Simulation summary

In the lab, unstrained KTaO3 (Pm-3m) shows a smallest direct gap of 4.15 eV (295 K, spectroscopic ellipsometry). GW (G0W0@LDA) predicts that KTaO3 [Pm-3m] (+0.8% biaxial strain in the (001) plane) has a calculated Eg (direct) of 4.245 eV.
MACE-MPA-0 (machine-learned potential) predicts that In2TeS [Ima2] (remark: doubtful: it relaxed to a cell whose proportions differ from the given one's by over 8%) has a volume per atom of 32.2 Å^3/atom.